DFT results

compound, symmetry, system, functional, remark, result, experiment
SnPu3, "P4mm, #99", "ε_biax = +1.5% in the (100) plane, all other strains zero", r2SCAN, -, theoretical band gap 0.00 eV, -
α-mercuric sulfide, -, shear strain of +1.5% between the [1-100] and [11-20] directions, r2SCAN+D3(BJ), -, electron effective mass 0.59 m_e, "unstrained HgS (β, F-43m): electron mass 0.028 m_e"
PtAgNi2Al4, Amm2, -, PBEsol, -, volume 13.4 Å³/atom, -
BiCoSr2O6, "I4/m, #87", -, PBEsol+SOC, -, "density of states within about 0.2 eV of the Fermi level 0.563 states/eV per atom; largest spin moment on one atom 0.977 μB; largest orbital moment on one atom, in size 0.143 μB", -
Ga2Ir2ZrHfMg2, "P-4m2, #115", -, PBEsol, -, formation energy -0.49 eV/atom, -
CH3SnNO, "Pnma, #62", -, r2SCAN+D3(BJ), -, electron effective mass 1.23 m_e, -
MnBa2S3, "Pnma, #62", in the Ba2ZnS3 lattice, r2SCAN+rVV10, doubtful, electron effective mass 1.26 m_e, -
GaCu8Ge2, "Immm, #71", -, PBEsol, -, formation energy -0.01 eV/atom, -
PtSeO4, Cmcm, -, r2SCAN+rVV10, -, hole mass (harmonic mean over directions) 2.329 m_e, -
Mo2W3Ta3, "Immm, #71", -1.2% axial strain in the [001] direction, PBEsol, -, volume 16.2 Å³/atom, -
Cu4CaSb12, "Im-3, #204", -, PET-OMat-S (machine-learned potential), -, lowest optical phonon at the zone centre (negative if imaginary) -52.02 cm⁻¹, -
sodium antimony disulfide (NaSbS2), "C2/m, #12", "(001) biaxial strain, ε = +3%", PBEsol, -, "mean in-plane stress, positive in tension 2.691 GPa", -
Zr4PSe5, C2/m, +1.6% biaxial strain in the (001) plane, PET-OMat-S (machine-learned potential), -, volume 23.8 Å³/atom, -
fct PtCo, -, "(001) biaxial strain, ε = +3%", rSCAN, -, theoretical band gap 0.00 eV, "unstrained PtCo (phase not stated): band gap 0 eV (metallic, no gap)"
Pb2Nb3Ti3, "R32, #155", in the Ti3Nb3Pt2 lattice, LDA, -, density of states within about 0.2 eV of the Fermi level 1.458 states/eV per atom, -
C18H16N2O4, "P-1, #2", -, HSE06+D3(BJ), -, theoretical band gap 3.44 eV, -
AgRuF6, "P-31c, #163", -, PBEsol, -, lowest optical phonon at the zone centre (negative if imaginary) 48.27 cm⁻¹, -
Sn3Br2I4, "P-3m1, #164", at p = 6 GPa, r2SCAN+rVV10, -, theoretical band gap 1.31 eV, -
Ag5Co2Ru3, "R-3m, #166", -, MACE-MPA-0 (machine-learned potential), -, elastic constant C11 226.1 GPa; elastic constant C12 123.1 GPa; elastic constant C13 51.25 GPa; elastic constant C33 192.5 GPa; elastic constant C44 26.92 GPa, -
BiBa2Br, "R-3m, #166", -, r2SCAN, -, bulk modulus 21 GPa, -
NbSn3S5Se3, Cm, at 0.5 GPa, r2SCAN, -, density of states within about 0.4 eV of the Fermi level 0.302 states/eV per atom, -
CaZrNb2O8, I-4m2, +4.5% shear strain between [110] and [001], HSE06+BSE, -, binding energy of the lowest direct exciton 0.482 eV; reflectance at 589 nm 13.37 %; refractive index at 589 nm 2.152, -
C6H6O7, "P212121, #19", at p = 2 GPa, r2SCAN+D3(BJ), doubtful, electron effective mass 4.80 m_e, -
Bi2Se2ICl, "P3m1, #156", -, rev-vdW-DF2, -, formation energy -0.65 eV/atom, -
VCaI4, "P2/m, #10", -, r2SCAN+D3(BJ), -, bulk modulus 16 GPa, -
BiCuRb2Cs3Sb, "R3m, #160", at p = 4 GPa, HSE06, -, change in volume -17.77 %, -
hcp zinc, "P63/mmc, #194", -, BLYP, -, volume 15.0 Å³/atom, volume 15.21 Å³/atom (diffraction)
calcium acetylide (CaC2), "I4/mmm, #139", "(110) biaxial strain, ε = -1.2%", PET-OMAD-S (machine-learned potential), -, volume 15.1 Å³/atom, unstrained CaC2 (P-1): volume 16.32 Å³/atom (diffraction)
Nb8Ru3Zn, P4/mmm, -, MACE-MPA-0 (machine-learned potential), -, shear modulus (Hill average) 40.81 GPa; Young's modulus (Hill average) 114.4 GPa; elastic constant C11 240.7 GPa; elastic constant C12 184.6 GPa; elastic constant C13 152.4 GPa; elastic constant C33 278.6 GPa, -
Ir4TaCa2Si3, "P-4m2, #115", -, optB86b-vdW, -, theoretical band gap 0.00 eV, -
Sn2Sb2Te3S2, "Cm, #8", -, r2SCAN, -, formation energy -0.18 eV/atom, -
HgVC4N4S4, I-4, -, MS-B86bl, -, magnetic moment 0.08 μB/atom, -